Calculated properties

HSE06@PBE gives a (100) slab of alumina (Al₂O₃) (about 12 Å thick, with In for the outermost Al) a CBM depth below vacuum of 3.11 eV. DFT (LDA) predicts that a freestanding sheet of hexagonal boron nitride (BN) (space group P6̄m2) (2 layers) (remark: doubtful) has an ionization potential (IP) of 6.24 eV. DFT-r2SCAN predicts that monoclinic ordered Zr₀.₅Ti₀.₅Si (space group P2₁/m) has a formation energy from the elements of -0.86 eV atom⁻¹. vdW-DF-C09 gives a tetragonal TiBrCl(100) slab (space group P4/nmm) (11.0 Å film) an ionization potential (IP) of 4.05 eV. DFT-PBEsol predicts that a zinc-blende aluminum phosphide(110) slab (9.7 Å film) has a surface energy of 1.00 J m⁻². PET-OMat-S (machine-learned potential) predicts that orthorhombic ordered PtGe₀.₅Si₀.₅ (space group Pmn2₁) (remark: without LO-TO splitting) has a highest phonon wavenumber at q = 0 (without LO–TO splitting) of 385 cm-1. DFT-PBE gives a freestanding sheet of HfSSe a CBM depth below vacuum of 4.98 eV. DFT-PBE predicts that lead substituting for iron (Pb_Fe) in rhombohedral bismuth ferrite (1 in 6) has a cell length a of 5.702 Å, a c of 14.43 Å, a ⟨d⟩ from the doped site to its 6 NNs of 2.330 Å and a per-atom volume change ΔV/V_0 of 6.043 %. DFT-r2SCAN gives monoclinic SnPbAl₄O₈ (space group Pm) a volume per atom of 14.2 Å^3/atom. DFT-PBE predicts that a β-gallium oxide(110) slab (12.0 Å film) has a mean nearest-neighbor separation of 1.858 Å, a slab thickness d between the centres of the outermost atoms of 11.39 Å and a min. internuclear distance of 1.815 Å. DFT-PBE predicts that a B27 titanium monosilicide(010) slab (5.4 Å film) has a DOS near E_F (about ±0.2 eV) of 0.581 states/eV per atom. PBE0@PBE gives a cubic gallium nitride(110) slab (11.1 Å film) a theoretical bandgap of 3.46 eV. In the lab, bulk GaN (zincblende, F-43m) shows a band gap of 3.28 eV (0 K). PBE+D3(BJ) gives monoclinic Cd₂SbPS₆ (space group Cm) a formation energy from the elements of -0.37 eV atom⁻¹. r²SCAN+D3(BJ)-ATM gives L10 PdPt (space group P4/mmm) a theoretical bandgap of 0.00 eV. DFT-PBE predicts that cubic aluminum nitride (AlN) (space group Fm3̄m) has a G_VRH of 213.3 GPa, an E_VRH of 498.4 GPa, an elastic stiffness coefficient c11 of 419.1 GPa, an elastic stiffness coefficient c12 of 166.1 GPa, an elastic stiffness coefficient c44 of 302.8 GPa and a ν (Hill average) of 0.168. Measurements on AlN (P63mc) find a shear modulus of 126 GPa (ceramic, hot-pressed) and a Poisson's ratio of 0.25 (ceramic, hot-pressed). Measurements on AlN (hexagonal, P63mc) find a Young's modulus of 350 GPa (ceramic, approximate). optB88-vdW predicts that a trigonal InAlNSb(112̄0) slab (space group P3m1) (5.8 Å film) has a surface energy of 0.48 J m⁻². DFT-r2SCAN predicts that a neutral silicon vacancy (V_Si) (site 7 of 8) in monoclinic ordered Hf₀.₁₂₅Ti₀.₈₇₅Si (space group Pm) (32-atom cell, from the pure elements) has an E_form of 2.74 eV. SevenNet-l3i5 (machine-learned potential) gives a neutral nitrogen vacancy (V_N) (next to 5 Sc and 1 Y) in monoclinic YSc₂N₃ (space group C2/m) (24-atom cell, from the pure elements) an E_form of 3.38 eV. DFT-r2SCAN predicts that the (110) face of cubic sodium bismuthide (Na₃Bi) (space group Fm3̄m) (13.4 Å film) has a CBM depth below vacuum of 3.43 eV. PET-MAD-S 1.6 (machine-learned potential) gives tetragonal K₂PdH₄ (space group I4/mmm) a volume per atom of 18.5 Å^3/atom. DFT-PBE predicts that a tetragonal SnCO₄(100) slab (space group I4̄) (9.7 Å film) has a mean nearest-neighbor separation of 1.505 Å, a slab thickness d between the centres of the outermost atoms of 8.941 Å and a min. internuclear distance of 1.282 Å. DFT-r2SCAN predicts that cubic BaSrZrSnO₆ (space group F4̄3m) (remark: doubtful: the cell and its end members may not have kept one structure) has a ΔH_mix relative to Ba₂ZrSnO₆ (Fm3̄m) and Sr₂ZrSnO₆ (Fm3̄m) of 3.778 meV/atom. DFT-PBE predicts that orthorhombic Pb₂SnSe₃ (space group Immm) has a theoretical bandgap of 0.00 eV. When Pb2SnSe3 (alloy, Fm-3m) is measured, the band gap is 0.1 eV (film, doped, 2 K, infrared Landau-level magneto-spectroscopy). DFT-PBE gives trigonal Hf₂Sn₃S₇Se₃ (space group P3m1) (remark: doubtful: it includes the strain energy of another functional's geometry) a formation energy from the elements of -0.81 eV atom⁻¹. DFT-PBEsol gives Sc2InAl3N6 (space group P31m) an ε(0) of 10.8. DFT-PBEsol predicts that silver substituting for rhenium (Ag_Re) in trigonal TiReSi (space group P31m) (1 in 9) has a cell length a of 6.758 Å, a c of 3.229 Å, a ⟨d⟩ from the doped site to its 4 NNs of 2.489 Å and a per-atom volume change ΔV/V_0 of 0.933 %. DFT-PBEsol predicts that a neutral tin vacancy (V_Sn) in trigonal Pb₂SnI₆ (space group P3̄m1) (36-atom cell) (remark: doubtful: the moment doesn't fit the electron count, so bands are partly filled on this k-mesh) has a total spin magnetic moment of the cell of 1.557 μB and a maximum spin magnetic moment on a single atom of 0.101 μB. DFT-PBE gives niobium substituting for tantalum (Nb_Ta) in rhombohedral ZrTaCN (space group R3m) (under +4.5% of biaxial strain in the (0001) plane, 25% Nb) a DOS near E_F (about ±0.4 eV) of 0.346 states/eV per atom. DFT-PBEsol gives Se substituting for As in marcasite-type RuAs2 (space group Pnnm) (1 in 16) a substitution energy of 0.20 eV. PET-OMat-S (machine-learned potential) gives a neutral arsenic vacancy (V_As) in tetragonal BaZn₂As₂ (25-atom cell, from the pure elements) an E_form of 1.82 eV. DFT (LDA) gives In4Ga2Al2Sb5As3 (space group Pm) a volume per atom of 28.6 Å^3/atom. DFT (LDA) gives monoclinic cobalt monogermanide (space group C2/m) a DOS near E_F (about ±0.2 eV) of 0.528 states/eV per atom.